Relaxed structures from a DFT study of interstitial Fe in Dy2O3 (Ia-3)

They can include metastable forms and reference structures, such as a clean host or a free molecule. Learned potentials proposed many of the starting structures, and made any amorphous part.

A periodic cell (Dy32FeO48, charge +2), relaxed in r2SCAN:
81
Lattice="0 0 -10.5989 0 10.5989 0 10.5989 0 0" pbc="T T T"
Dy 2.651 3.002 -10.596
Dy 0.031 5.29 -10.595
O 3.801 1.387 -9.563
O 6.769 3.938 -9.595
O 1.503 6.665 -9.538
O 8.933 9.162 -9.355
O 4.217 9.098 -9.254
O 9.537 1.503 -9.232
O 1.047 3.799 -9.215
O 6.542 6.964 -9.163
O 6.643 1.081 -9.099
O 3.929 4.288 -9.118
O 1.359 9.596 -9.129
O 9.162 6.541 -8.933
Dy 5.269 2.668 -8.298
Dy 0.135 7.965 -8.25
Dy 2.986 0.022 -7.966
Dy 7.647 5.164 -7.966
Dy 8.249 0.134 -7.931
Dy 2.313 5.275 -7.931
Fe 7.949 7.948 -7.948
Dy 0.03 2.629 -7.599
Dy 5.163 7.931 -7.647
O 6.735 9.355 -6.963
O 1.37 1.008 -6.779
O 9.254 4.216 -6.798
O 3.94 6.3 -6.768
O 4.251 1.497 -6.682
O 6.361 3.793 -6.665
O 9.357 8.933 -6.733
O 1.081 6.798 -6.643
O 6.963 6.733 -6.54
O 3.795 9.231 -6.359
O 9.128 1.359 -6.302
O 1.497 3.91 -6.334
Dy 5.268 0.007 -5.302
Dy 2.647 2.295 -5.302
Dy 7.968 2.985 -5.274
Dy 0.009 5.289 -5.289
Dy 5.305 5.268 -5.292
Dy 2.669 7.598 -5.269
Dy 0.007 10.594 -5.27
Dy 7.931 8.249 -5.163
O 6.777 1.369 -4.29
O 3.831 3.931 -4.279
O 1.497 9.214 -4.252
O 9.1 6.643 -4.214
O 1.02 1.467 -3.931
O 9.564 3.8 -3.91
O 4.289 6.777 -3.929
O 6.303 9.128 -3.939
O 3.931 1.019 -3.83
O 6.683 4.252 -3.8
O 1.388 6.333 -3.8
O 9.232 9.537 -3.795
Dy 5.302 2.648 -3.004
Dy 0.023 7.93 -2.985
Dy 7.599 0.029 -2.669
Dy 3.003 5.301 -2.651
Dy 8.299 5.268 -2.629
Dy 2.295 10.595 -2.648
Dy 10.595 2.649 -2.296
Dy 5.275 7.965 -2.312
O 9.214 1.046 -1.498
O 1.367 4.277 -1.468
O 6.665 6.359 -1.502
O 3.91 9.563 -1.498
O 6.333 1.497 -1.388
O 4.279 3.83 -1.367
O 9.595 6.768 -1.359
O 1.01 9.118 -1.369
O 6.798 9.254 -1.083
O 1.468 1.367 -1.019
O 9.12 3.928 -1.008
O 3.801 6.682 -1.046
Dy 7.965 7.648 -0.136
Dy 5.289 0.009 -0.009
Dy 10.594 0.029 -0.008
Dy 7.929 2.311 -0.024
Dy 5.29 5.301 -0.029
Dy 2.63 8.297 -0.029

A periodic cell (Dy32FeO48, charge +2, atomic moments summing to 2 μB), relaxed in r2SCAN with forces of up to 0.14 eV/Å left:
81
Lattice="0 0 -10.5989 0 10.5989 0 10.5989 0 0" pbc="T T T"
O 3.807 1.37 -9.571
O 6.757 3.885 -9.622
O 1.49 6.672 -9.536
O 6.372 6.793 -9.28
O 4.227 9.089 -9.259
O 8.883 9.13 -9.306
O 9.56 1.493 -9.235
O 1.045 3.808 -9.223
O 6.664 1.063 -9.093
O 3.922 4.262 -9.13
O 1.362 9.592 -9.134
O 9.12 6.552 -8.912
Dy 5.269 2.646 -8.31
Dy 0.141 7.988 -8.229
Dy 2.999 0.009 -7.968
Dy 7.621 5.121 -8.005
Fe 7.958 7.941 -7.956
Dy 8.294 0.162 -7.906
Dy 2.321 5.273 -7.944
Dy 5.177 7.893 -7.685
Dy 0.049 2.636 -7.599
O 6.796 9.329 -7
O 1.398 1.02 -6.782
O 9.253 4.22 -6.82
O 3.957 6.29 -6.778
O 4.271 1.474 -6.688
O 6.357 3.789 -6.676
O 1.09 6.791 -6.654
O 7.033 6.752 -6.606
O 9.545 9.088 -6.633
O 3.828 9.209 -6.375
O 9.161 1.396 -6.29
O 1.511 3.913 -6.341
Dy 0.032 0.002 -5.268
Dy 2.664 2.294 -5.31
Dy 7.975 2.99 -5.283
Dy 0.014 5.287 -5.303
Dy 5.302 5.252 -5.286
Dy 2.676 7.596 -5.279
Dy 5.281 10.595 -5.306
Dy 8.003 8.283 -5.181
O 6.8 1.353 -4.3
O 3.851 3.924 -4.297
O 9.114 6.65 -4.229
O 1.529 9.214 -4.24
O 6.338 9.105 -3.962
O 1.075 1.5 -3.912
O 9.571 3.802 -3.919
O 4.289 6.766 -3.944
O 3.958 1.002 -3.842
O 6.691 4.243 -3.806
O 1.39 6.327 -3.812
O 9.259 9.541 -3.767
Dy 5.314 2.632 -3.008
Dy 0.038 7.93 -2.977
Dy 7.612 0.011 -2.669
Dy 2.999 5.284 -2.663
Dy 8.307 5.271 -2.643
Dy 2.317 10.597 -2.65
Dy 0.003 2.651 -2.307
Dy 5.281 7.951 -2.334
O 9.227 1.04 -1.507
O 1.359 4.28 -1.472
O 6.659 6.339 -1.545
O 3.928 9.554 -1.502
O 6.344 1.48 -1.394
O 4.244 3.783 -1.402
O 1.03 9.114 -1.369
O 9.579 6.776 -1.349
O 3.79 6.666 -1.074
O 6.803 9.232 -1.084
O 1.467 1.359 -1.015
O 9.117 3.929 -1.011
Dy 7.914 7.6 -0.132
Dy 0.016 0.03 -0.027
Dy 7.941 2.29 -0.031
Dy 2.654 2.991 -0.003
Dy 0.039 5.288 -0.009
Dy 5.286 5.281 -0.044
Dy 2.642 8.283 -0.035
Dy 5.304 10.593 -0.009

A periodic cell (Dy32FeO48, charge +2, atomic moments summing to 3.9 μB), relaxed in r2SCAN with forces of up to 0.13 eV/Å left:
81
Lattice="0 0 -10.5989 0 10.5989 0 10.5989 0 0" pbc="T T T"
Dy 0.03 5.281 -10.593
O 3.807 1.367 -9.571
O 6.763 3.902 -9.617
O 1.518 6.659 -9.542
O 4.226 9.092 -9.252
O 8.882 9.14 -9.35
O 9.55 1.487 -9.227
O 1.066 3.794 -9.222
O 6.464 6.862 -9.243
O 6.659 1.072 -9.099
O 3.936 4.268 -9.128
O 1.345 9.571 -9.122
O 9.21 6.429 -9.027
Dy 5.268 2.646 -8.309
Dy 0.131 7.932 -8.252
Dy 2.983 0.011 -7.968
Dy 7.656 5.11 -8.011
Fe 7.959 7.94 -7.956
Dy 8.262 0.172 -7.901
Dy 2.335 5.271 -7.944
Dy 5.187 7.949 -7.66
Dy 0.051 2.636 -7.603
O 6.709 9.45 -6.885
O 1.383 1.014 -6.784
O 9.258 4.21 -6.813
O 3.972 6.311 -6.79
O 4.253 1.488 -6.69
O 6.368 3.795 -6.685
O 1.093 6.789 -6.66
O 9.454 9.019 -6.668
O 7.035 6.74 -6.561
O 3.799 9.222 -6.37
O 9.154 1.38 -6.295
O 1.512 3.915 -6.341
Dy 5.288 0.002 -5.319
Dy 2.658 2.293 -5.302
Dy 7.974 2.985 -5.281
Dy 0.014 5.289 -5.303
Dy 5.311 5.261 -5.295
Dy 2.677 7.596 -5.284
Dy 0.027 10.582 -5.282
Dy 7.966 8.289 -5.135
O 6.796 1.364 -4.289
O 3.848 3.928 -4.294
O 9.11 6.654 -4.225
O 1.521 9.21 -4.248
O 1.048 1.473 -3.926
O 9.573 3.799 -3.925
O 4.294 6.774 -3.945
O 6.318 9.123 -3.931
O 3.94 1.025 -3.827
O 6.691 4.244 -3.814
O 1.396 6.327 -3.817
O 9.251 9.543 -3.773
Dy 5.307 2.638 -3.005
Dy 0.045 7.925 -2.988
Dy 7.605 0.027 -2.659
Dy 3.005 5.284 -2.662
Dy 8.312 5.256 -2.654
Dy 2.313 10.597 -2.651
Dy 0.011 2.644 -2.308
Dy 5.273 7.956 -2.325
O 9.226 1.038 -1.499
O 1.378 4.257 -1.486
O 6.666 6.339 -1.54
O 3.922 9.555 -1.496
O 6.343 1.484 -1.387
O 4.27 3.809 -1.386
O 9.599 6.759 -1.382
O 1.024 9.108 -1.368
O 3.797 6.672 -1.065
O 6.807 9.227 -1.088
O 1.47 1.355 -1.019
O 9.12 3.918 -1.024
Dy 7.952 7.592 -0.177
Dy 0.007 0.021 -0.019
Dy 7.943 2.297 -0.032
Dy 2.66 2.989 -0.011
Dy 5.291 5.299 -0.031
Dy 2.641 8.286 -0.029
Dy 5.304 10.591 -0.01

A periodic cell (Dy32FeO48, charge +4, atomic moments summing to 1.9 μB), relaxed in r2SCAN with forces of up to 0.36 eV/Å left:
81
Lattice="0 0 -10.5989 0 10.5989 0 10.5989 0 0" pbc="T T T"
Dy 2.651 2.979 -10.59
O 3.8 1.377 -9.558
O 6.756 3.951 -9.612
O 1.474 6.658 -9.528
O 4.181 9.077 -9.262
O 8.805 9.114 -9.263
O 9.519 1.479 -9.233
O 1.042 3.78 -9.216
O 6.63 1.099 -9.085
O 3.917 4.292 -9.125
O 6.612 7.096 -9.112
O 1.342 9.621 -9.14
O 9.116 6.644 -8.742
Dy 5.242 2.671 -8.295
Dy 0.241 7.98 -8.223
Dy 2.978 0.03 -7.966
Dy 7.65 5.069 -7.962
Dy 8.227 0.212 -7.93
Dy 2.301 5.252 -7.926
Fe 7.939 7.939 -7.946
Dy 5.037 7.899 -7.672
Dy 0.036 2.613 -7.599
O 6.762 9.234 -7.157
O 1.361 0.993 -6.767
O 9.247 4.182 -6.806
O 3.935 6.261 -6.751
O 9.263 8.777 -6.784
O 4.238 1.502 -6.675
O 6.357 3.804 -6.658
O 1.097 6.804 -6.63
O 7.075 6.768 -6.631
O 3.809 9.223 -6.364
O 9.121 1.331 -6.28
O 1.478 3.906 -6.332
Dy 5.205 0.036 -5.251
Dy 2.629 2.304 -5.302
Dy 7.959 2.974 -5.256
Dy 5.25 5.21 -5.252
Dy 10.594 5.283 -5.286
Dy 0.034 0.031 -5.218
Dy 2.666 7.593 -5.245
Dy 7.921 8.213 -5.084
O 6.755 1.361 -4.297
O 3.813 3.914 -4.265
O 9.073 6.628 -4.185
O 1.498 9.212 -4.242
O 6.275 9.12 -3.964
O 1.02 1.468 -3.922
O 9.55 3.801 -3.908
O 4.287 6.758 -3.924
O 3.913 1.023 -3.82
O 6.669 4.238 -3.784
O 1.372 6.329 -3.799
O 9.223 9.521 -3.82
Dy 5.295 2.633 -2.983
Dy 0.021 7.924 -2.979
Dy 7.592 0.036 -2.681
Dy 2.981 5.294 -2.655
Dy 8.283 5.245 -2.61
Dy 2.3 10.588 -2.637
Dy 10.585 2.65 -2.307
Dy 5.257 7.958 -2.315
O 9.207 1.045 -1.511
O 1.366 4.261 -1.472
O 6.654 6.361 -1.476
O 3.906 9.553 -1.494
O 6.328 1.482 -1.384
O 4.26 3.815 -1.37
O 0.991 9.124 -1.37
O 9.604 6.758 -1.331
O 6.803 9.253 -1.106
O 1.465 1.368 -1.027
O 9.124 3.922 -0.995
O 3.782 6.671 -1.05
Dy 7.958 7.667 -0.21
Dy 5.247 5.252 -0.074
Dy 5.282 0.001 -0.008
Dy 0.025 0.071 -0.042
Dy 7.918 2.309 -0.037
Dy 0.075 5.248 -0.038
Dy 2.613 8.29 -0.05

A periodic cell (Dy32FeO48, charge +4, atomic moments summing to 3.8 μB), relaxed in r2SCAN with forces of up to 0.21 eV/Å left:
81
Lattice="0 0 -10.5989 0 10.5989 0 10.5989 0 0" pbc="T T T"
O 3.804 1.378 -9.56
O 6.751 3.905 -9.628
O 1.463 6.683 -9.515
O 6.443 6.876 -9.252
O 4.179 9.086 -9.262
O 9.54 1.472 -9.228
O 1.048 3.799 -9.226
O 8.721 9.086 -9.221
O 6.641 1.091 -9.073
O 3.92 4.288 -9.127
O 1.336 9.623 -9.127
O 9.072 6.668 -8.709
Dy 5.24 2.662 -8.302
Dy 0.233 8.009 -8.182
Dy 2.988 0.037 -7.962
Dy 7.636 5.039 -7.999
Dy 8.262 0.257 -7.898
Dy 2.31 5.26 -7.935
Fe 7.948 7.947 -7.949
Dy 5.064 7.887 -7.714
Dy 0.058 2.635 -7.595
O 6.826 9.227 -7.189
O 1.379 1.01 -6.77
O 9.256 4.205 -6.823
O 3.962 6.272 -6.77
O 4.25 1.498 -6.671
O 6.358 3.824 -6.669
O 7.176 6.809 -6.677
O 1.119 6.809 -6.635
O 9.455 9.022 -6.644
O 3.835 9.214 -6.382
O 9.146 1.392 -6.269
O 1.495 3.919 -6.337
Dy 0.028 0.007 -5.252
Dy 2.629 2.307 -5.298
Dy 7.968 2.996 -5.259
Dy 0.011 5.295 -5.294
Dy 5.209 0.039 -5.248
Dy 5.247 5.21 -5.245
Dy 2.682 7.601 -5.246
Dy 8.007 8.276 -5.072
O 6.771 1.362 -4.305
O 3.825 3.918 -4.269
O 9.095 6.651 -4.193
O 1.52 9.213 -4.24
O 6.313 9.121 -3.98
O 1.043 1.485 -3.919
O 9.561 3.819 -3.917
O 4.29 6.761 -3.934
O 3.931 1.026 -3.819
O 6.675 4.243 -3.79
O 1.383 6.333 -3.8
O 9.252 9.537 -3.758
Dy 5.303 2.643 -2.974
Dy 0.047 7.93 -2.959
Dy 7.604 0.045 -2.67
Dy 2.994 5.295 -2.65
Dy 2.305 0.002 -2.648
Dy 8.293 5.252 -2.628
Dy 10.594 2.655 -2.324
Dy 5.251 7.966 -2.34
O 9.222 1.054 -1.508
O 1.368 4.272 -1.479
O 6.645 6.359 -1.54
O 3.916 9.564 -1.498
O 6.337 1.478 -1.381
O 4.256 3.812 -1.379
O 1.009 9.135 -1.364
O 9.585 6.775 -1.318
O 3.779 6.683 -1.058
O 6.802 9.245 -1.105
O 1.474 1.379 -1.029
O 9.126 3.935 -0.993
Dy 7.891 7.62 -0.227
Dy 0.052 0.087 -0.053
Dy 2.617 8.295 -0.052
Dy 5.287 0.003 -0.004
Dy 7.929 2.301 -0.039
Dy 2.67 2.99 0
Dy 0.089 5.257 -0.05
Dy 5.271 5.289 -0.046

A periodic cell (Dy32FeO48, atomic moments summing to 2 μB), relaxed in r2SCAN with forces of up to 0.17 eV/Å left:
81
Lattice="0 0 -10.5989 0 10.5989 0 10.5989 0 0" pbc="T T T"
O 3.785 1.366 -9.56
O 6.764 3.931 -9.564
O 1.498 6.639 -9.572
O 9.086 9.225 -9.558
O 9.487 1.559 -9.27
O 1.034 3.807 -9.241
O 6.328 6.795 -9.232
O 4.251 9.089 -9.222
O 1.362 9.515 -9.166
O 6.631 1.061 -9.128
O 3.914 4.249 -9.111
O 9.191 6.293 -9.134
Dy 5.276 2.652 -8.298
Dy 0.006 7.835 -8.302
Dy 8.235 0.031 -7.969
Dy 7.574 5.297 -7.956
Dy 2.311 5.28 -7.949
Dy 3.053 10.558 -7.91
Fe 0.424 10.356 -7.688
Dy 10.547 2.716 -7.633
Dy 5.305 7.94 -7.598
O 1.376 1.142 -6.786
O 9.196 4.286 -6.787
O 3.912 6.351 -6.803
O 6.672 9.557 -6.793
O 4.265 1.486 -6.664
O 6.318 3.81 -6.676
O 1.023 6.739 -6.677
O 9.577 9.173 -6.718
O 9.093 1.393 -6.35
O 1.484 3.93 -6.347
O 6.793 6.681 -6.343
O 3.86 9.215 -6.313
Dy 5.311 0.001 -5.282
Dy 2.658 2.331 -5.294
Dy 7.93 3.001 -5.305
Dy 5.285 5.322 -5.3
Dy 10.592 5.289 -5.285
Dy 2.604 7.644 -5.33
Dy 7.965 8.309 -5.32
Dy 10.583 0.028 -5.168
O 3.8 3.941 -4.263
O 9.098 6.676 -4.267
O 6.8 1.377 -4.25
O 1.495 9.24 -4.196
O 1.081 1.54 -3.897
O 9.534 3.797 -3.929
O 4.223 6.816 -3.944
O 6.353 9.087 -3.938
O 3.933 1.05 -3.797
O 6.656 4.269 -3.809
O 1.362 6.35 -3.808
O 9.202 9.525 -3.779
Dy 5.292 2.659 -2.998
Dy 10.595 7.938 -2.978
Dy 2.981 5.307 -2.662
Dy 8.274 5.313 -2.664
Dy 2.318 0.014 -2.626
Dy 7.58 10.589 -2.646
Dy 10.586 2.666 -2.309
Dy 5.286 7.946 -2.322
O 9.199 1.057 -1.533
O 1.362 4.258 -1.51
O 6.653 6.345 -1.504
O 3.918 9.546 -1.496
O 6.31 1.485 -1.387
O 4.242 3.805 -1.379
O 9.54 6.796 -1.374
O 1.034 9.104 -1.369
O 9.079 3.938 -1.064
O 3.79 6.673 -1.058
O 1.467 1.375 -1.035
O 6.776 9.222 -1.046
Dy 10.54 0.008 -0.055
Dy 7.904 2.333 -0.03
Dy 2.638 2.985 -0.002
Dy 5.278 5.305 -0.006
Dy 10.584 5.282 -0.023
Dy 7.933 7.605 -0.003
Dy 2.642 8.279 -0.011
Dy 5.278 10.597 -0.005

A periodic cell (Dy32FeO48, charge -2), relaxed in r2SCAN with forces of up to 0.19 eV/Å left:
81
Lattice="0 0 -10.5989 0 10.5989 0 10.5989 0 0" pbc="T T T"
Dy 2.621 2.949 -10.561
O 9.053 9.212 -9.662
O 3.925 1.403 -9.641
O 6.795 3.947 -9.581
O 1.525 6.654 -9.596
O 9.516 1.586 -9.274
O 4.279 9.087 -9.258
O 1.361 9.43 -9.31
O 1.044 3.872 -9.24
O 6.339 6.798 -9.247
O 6.715 1.047 -9.127
O 3.939 4.254 -9.105
O 9.214 6.33 -9.138
Dy 5.337 2.646 -8.324
Dy 0.027 7.978 -8.288
Fe 0.776 0.041 -7.989
Dy 3.114 0.009 -7.973
Dy 8.429 0.012 -7.968
Dy 2.318 5.321 -7.97
Dy 7.606 5.317 -7.97
Dy 0.011 2.688 -7.644
Dy 5.335 7.982 -7.614
O 9.208 4.309 -6.791
O 3.938 6.376 -6.829
O 6.704 9.584 -6.815
O 4.267 1.542 -6.684
O 6.337 3.83 -6.689
O 1.044 6.771 -6.697
O 9.48 9.023 -6.658
O 1.337 1.231 -6.649
O 6.79 6.679 -6.357
O 9.049 1.421 -6.29
O 1.52 3.995 -6.339
O 3.919 9.229 -6.304
Dy 2.624 7.681 -5.374
Dy 5.345 0.043 -5.329
Dy 2.638 2.349 -5.292
Dy 7.954 3.027 -5.312
Dy 0.004 5.324 -5.32
Dy 5.281 5.325 -5.321
Dy 7.932 8.297 -5.301
Dy 0.022 10.583 -5.349
O 3.814 3.962 -4.252
O 9.092 6.674 -4.268
O 6.801 1.416 -4.243
O 1.507 9.239 -4.245
O 4.239 6.825 -3.966
O 1.067 1.517 -3.903
O 9.559 3.829 -3.936
O 6.327 9.142 -3.943
O 3.949 1.073 -3.819
O 6.656 4.291 -3.809
O 1.376 6.366 -3.828
O 9.209 9.538 -3.801
Dy 5.296 2.669 -2.993
Dy 0.004 7.972 -3.013
Dy 2.322 0.017 -2.674
Dy 7.62 0.019 -2.673
Dy 2.983 5.316 -2.669
Dy 8.294 5.314 -2.667
Dy 0.008 2.662 -2.331
Dy 5.297 7.964 -2.345
O 9.209 1.099 -1.543
O 1.377 4.268 -1.51
O 6.656 6.339 -1.528
O 3.953 9.563 -1.524
O 6.337 1.498 -1.395
O 4.237 3.806 -1.372
O 9.559 6.805 -1.404
O 1.073 9.105 -1.448
O 1.509 1.394 -1.102
O 9.1 3.959 -1.063
O 3.818 6.667 -1.086
O 6.807 9.215 -1.103
Dy 2.646 8.288 -0.055
Dy 0.015 0.032 -0.015
Dy 7.948 2.329 -0.031
Dy 0.008 5.321 -0.015
Dy 5.283 5.301 -0.017
Dy 7.957 7.601 -0.026
Dy 5.351 10.591 -0.015

A periodic cell (Dy32FeO48, charge -2, atomic moments summing to 1.7 μB), relaxed in r2SCAN with forces of up to 0.24 eV/Å left:
81
Lattice="0 0 -10.5989 0 10.5989 0 10.5989 0 0" pbc="T T T"
Dy 0.015 0.089 -10.596
Dy 2.59 2.92 -10.529
O 3.966 1.411 -9.664
O 6.782 3.957 -9.576
O 1.512 6.686 -9.588
O 9.075 9.233 -9.602
O 9.412 1.621 -9.279
O 4.301 9.067 -9.272
O 1.359 9.445 -9.329
O 1.021 3.91 -9.241
O 6.35 6.795 -9.244
O 6.686 1.037 -9.126
O 3.923 4.255 -9.101
O 9.224 6.348 -9.122
Dy 5.334 2.659 -8.327
Dy 0.021 8.006 -8.251
Dy 8.356 0.016 -7.971
Fe 0.988 0.106 -8.036
Dy 2.304 5.329 -7.971
Dy 7.615 5.315 -7.968
Dy 3.267 10.587 -7.96
Dy 0 2.681 -7.684
Dy 5.341 7.955 -7.608
O 9.207 4.3 -6.792
O 3.932 6.365 -6.824
O 6.673 9.587 -6.813
O 1.337 1.256 -6.661
O 4.286 1.545 -6.667
O 6.347 3.823 -6.687
O 1.028 6.764 -6.692
O 9.386 8.969 -6.648
O 6.779 6.663 -6.355
O 9.068 1.385 -6.325
O 1.518 3.992 -6.345
O 3.96 9.203 -6.268
Dy 2.618 7.68 -5.381
Dy 0.022 10.52 -5.392
Dy 5.352 0.038 -5.295
Dy 2.635 2.352 -5.287
Dy 7.965 3.009 -5.32
Dy 0.002 5.314 -5.321
Dy 5.275 5.311 -5.317
Dy 7.906 8.268 -5.277
O 9.09 6.664 -4.259
O 6.817 1.412 -4.24
O 3.806 3.958 -4.248
O 1.5 9.228 -4.243
O 4.248 6.819 -3.96
O 1.05 1.5 -3.935
O 9.551 3.823 -3.943
O 6.327 9.146 -3.92
O 3.944 1.081 -3.814
O 6.66 4.281 -3.814
O 1.377 6.359 -3.825
O 9.218 9.532 -3.813
Dy 5.293 2.67 -2.989
Dy 0.005 7.969 -3.009
Dy 2.31 0.015 -2.686
Dy 7.641 0.018 -2.672
Dy 2.982 5.309 -2.66
Dy 8.287 5.315 -2.665
Dy 0.01 2.667 -2.347
Dy 5.3 7.955 -2.34
O 9.209 1.123 -1.548
O 1.374 4.268 -1.506
O 6.658 6.34 -1.513
O 3.95 9.557 -1.536
O 6.336 1.487 -1.411
O 4.241 3.801 -1.366
O 9.547 6.821 -1.398
O 1.065 9.119 -1.446
O 1.505 1.398 -1.138
O 9.101 3.972 -1.068
O 3.809 6.669 -1.083
O 6.83 9.216 -1.099
Dy 7.923 2.357 -0.052
Dy 2.642 8.294 -0.069
Dy 0.008 5.341 -0.019
Dy 5.269 5.304 -0.013
Dy 7.965 7.615 -0.01
Dy 5.355 10.593 -0.042

A periodic cell (Dy32FeO48, charge -1, atomic moments summing to 1.2 μB), relaxed in r2SCAN with forces of up to 0.29 eV/Å left:
81
Lattice="0 0 -10.5989 0 10.5989 0 10.5989 0 0" pbc="T T T"
Dy 2.635 2.964 -10.58
O 3.904 1.4 -9.627
O 6.796 3.948 -9.578
O 1.516 6.663 -9.587
O 9.098 9.237 -9.589
O 9.502 1.572 -9.27
O 1.05 3.871 -9.253
O 4.27 9.096 -9.256
O 1.333 9.438 -9.277
O 6.348 6.808 -9.248
O 6.686 1.052 -9.132
O 3.939 4.262 -9.114
O 9.222 6.332 -9.132
Dy 5.325 2.662 -8.323
Dy 0.015 7.92 -8.267
Fe 0.729 0.046 -7.994
Dy 3.14 0.007 -7.966
Dy 8.318 0.015 -7.968
Dy 2.325 5.319 -7.97
Dy 7.604 5.318 -7.969
Dy 0.004 2.732 -7.665
Dy 5.326 7.967 -7.615
O 9.213 4.306 -6.798
O 3.938 6.369 -6.824
O 6.679 9.58 -6.809
O 1.325 1.22 -6.687
O 4.264 1.533 -6.684
O 6.347 3.822 -6.69
O 1.046 6.762 -6.686
O 9.477 9.045 -6.666
O 6.792 6.681 -6.359
O 9.094 1.393 -6.349
O 1.514 3.982 -6.35
O 3.909 9.229 -6.31
Dy 2.632 7.669 -5.363
Dy 5.332 0.032 -5.308
Dy 2.645 2.349 -5.296
Dy 7.963 3.009 -5.322
Dy 0.006 5.316 -5.308
Dy 5.292 5.321 -5.319
Dy 7.934 8.291 -5.299
Dy 0.026 10.558 -5.302
O 6.813 1.406 -4.257
O 3.813 3.957 -4.261
O 9.099 6.676 -4.265
O 1.513 9.233 -4.233
O 4.249 6.824 -3.962
O 1.06 1.509 -3.924
O 9.557 3.819 -3.945
O 6.338 9.136 -3.936
O 3.947 1.079 -3.818
O 6.671 4.281 -3.822
O 1.381 6.362 -3.824
O 9.222 9.543 -3.801
Dy 5.305 2.674 -3.001
Dy 0.01 7.96 -3.005
Dy 2.331 0.018 -2.674
Dy 7.62 0.018 -2.672
Dy 2.995 5.318 -2.669
Dy 8.292 5.315 -2.668
Dy 0.011 2.673 -2.34
Dy 5.306 7.96 -2.339
O 9.219 1.096 -1.546
O 1.381 4.271 -1.518
O 6.671 6.351 -1.517
O 3.95 9.559 -1.524
O 6.342 1.501 -1.402
O 4.249 3.81 -1.379
O 9.557 6.815 -1.394
O 1.065 9.116 -1.429
O 1.512 1.399 -1.11
O 9.105 3.956 -1.069
O 3.816 6.676 -1.077
O 6.817 9.228 -1.085
Dy 0.018 0.057 -0.06
Dy 5.333 0.003 -0.032
Dy 7.943 2.337 -0.036
Dy 0.011 5.322 -0.029
Dy 5.294 5.308 -0.02
Dy 7.964 7.621 -0.016
Dy 2.649 8.289 -0.049

A periodic cell (Dy32FeO48, charge -1, atomic moments summing to 2.6 μB), relaxed in r2SCAN with forces of up to 0.39 eV/Å left:
81
Lattice="0 0 -10.5989 0 10.5989 0 10.5989 0 0" pbc="T T T"
Dy 10.57 0.087 -10.594
Dy 7.938 7.61 -10.595
Dy 2.593 2.935 -10.544
O 3.931 1.407 -9.642
O 6.759 3.946 -9.562
O 1.482 6.659 -9.562
O 9.065 9.233 -9.559
O 9.381 1.607 -9.261
O 4.273 9.065 -9.254
O 1.003 3.867 -9.233
O 6.329 6.788 -9.229
O 1.299 9.402 -9.238
O 6.64 1.028 -9.108
O 3.902 4.251 -9.095
O 9.193 6.32 -9.111
Dy 5.314 2.672 -8.312
Dy 10.554 7.91 -8.227
Dy 3.32 0.001 -7.951
Dy 2.283 5.299 -7.951
Dy 7.584 5.299 -7.95
Fe 0.999 -0.001 -7.947
Dy 8.279 0 -7.949
Dy 10.554 2.687 -7.674
Dy 5.313 7.927 -7.587
O 9.193 4.28 -6.788
O 3.901 6.348 -6.805
O 6.641 9.57 -6.792
O 1.301 1.196 -6.661
O 6.329 3.812 -6.671
O 1.003 6.731 -6.667
O 4.272 1.534 -6.646
O 9.382 8.992 -6.64
O 9.066 1.367 -6.34
O 1.482 3.941 -6.339
O 6.759 6.653 -6.339
O 3.932 9.193 -6.259
Dy 2.592 7.666 -5.357
Dy 5.327 0.011 -5.258
Dy 2.623 2.331 -5.263
Dy 7.939 2.99 -5.306
Dy 5.253 5.299 -5.3
Dy 10.584 5.285 -5.29
Dy 7.893 8.252 -5.264
Dy 10.57 10.513 -5.303
O 6.803 1.39 -4.23
O 3.777 3.938 -4.241
O 9.078 6.65 -4.241
O 1.475 9.216 -4.205
O 1.028 1.485 -3.919
O 9.523 3.798 -3.928
O 4.224 6.805 -3.943
O 6.317 9.122 -3.903
O 3.918 1.063 -3.791
O 6.638 4.264 -3.805
O 1.353 6.345 -3.804
O 9.197 9.511 -3.782
Dy 5.276 2.659 -2.978
Dy 10.584 7.943 -2.974
Dy 7.614 0.001 -2.651
Dy 2.289 0.001 -2.65
Dy 2.961 5.3 -2.65
Dy 8.26 5.3 -2.65
Dy 10.582 2.656 -2.327
Dy 5.275 7.94 -2.324
O 9.196 1.089 -1.519
O 1.351 4.254 -1.498
O 6.637 6.336 -1.497
O 3.918 9.538 -1.511
O 6.316 1.478 -1.4
O 4.226 3.795 -1.359
O 9.523 6.801 -1.373
O 1.029 9.114 -1.382
O 1.473 1.384 -1.096
O 9.078 3.95 -1.058
O 3.777 6.662 -1.06
O 6.802 9.21 -1.074
Dy 7.893 2.347 -0.036
Dy 5.253 5.301 -0.001
Dy 10.584 5.314 -0.011
Dy 2.624 8.269 -0.038
Dy 5.327 10.589 -0.045
